CsSmZnTe3 (Cmcm): calculated and measured properties

Volume
- calculated, DFT-HSE06: 38.17 Å³/atom
- calculated, r2SCAN+rVV10: 36.39 Å³/atom
- calculated, HSE06+D3: 34.45 Å³/atom
- calculated, DFT-PBE: 38.63 Å³/atom
- calculated, DFT-r2SCAN: 37.84 Å³/atom
- experiment: 36.31 Å³/atom (153 K, diffraction)

Density
- calculated, HSE06+D3: 5.88 g/cm³
- calculated, DFT-HSE06: 5.3 g/cm³
- calculated, DFT-PBE: 5.24 g/cm³
- calculated, r2SCAN+rVV10: 5.56 g/cm³
- calculated, DFT-r2SCAN: 5.34 g/cm³
- experiment: 5.575 g/cm³ (orthorhombic, 153 K, calculated from X-ray cell)